First-principles data

shandite-type Ni3Sn2S2 (space group R-3m), +1% biaxial strain in the (11-20) plane | DFT-r2SCAN | calculated Eg 0.00 eV; vs experiment: unstrained Ni3Sn2S2 (R-3m): band gap = 0 eV (metallic, no gap)
orthorhombic LaInO3 (space group Pnma) | DFT-PBE | calculated Eg 2.72 eV
As, nanosheet, +1% uniaxial strain in its plane, at right angles to a shortest lattice vector | DFT-PBEsol | calculated Eg 0.24 eV
6H-SiC (space group P63mc), started as P63mc | DFT-r2SCAN | calculated Eg 2.40 eV; vs experiment: band gap = 2.9 eV (6H, 298 K)
ordered Cd0.5Hg0.5S (space group No. 8), +1% uniaxial strain along [100] | DFT-PBEsol | calculated Eg 0.22 eV
KScO2 (space group No. 166) | DFT-PBE | calculated Eg 3.63 eV
Rb2ZrWCl6 (space group No. 164), on the lattice of Cs2ZrWCl6 | DFT-r2SCAN | calculated Eg 0.36 eV
Sc2AlN3 (space group No. 164) | PBE+SOC | calculated Eg 0.38 eV
Mn2Fe4CdPb (space group R-3m), on the lattice of Mn2Fe4CdGe | TPSS | calculated Eg 0.00 eV
RuAl2 (space group No. 70), -2% uniaxial strain along [100] | r2SCAN0 | calculated Eg 1.23 eV; vs experiment: unstrained RuAl2 (Fddd): band gap = 0.3 eV (polycrystal, 95% dense, Arrhenius fit of resistivity above 500 K)
TiCr3Al2C2 (space group P3m1), +3% uniaxial strain along [11-20] | AM05 | calculated Eg 0.00 eV
Mg3Zn2Cd3Te8 (space group No. 6) | rSCAN | calculated Eg 1.60 eV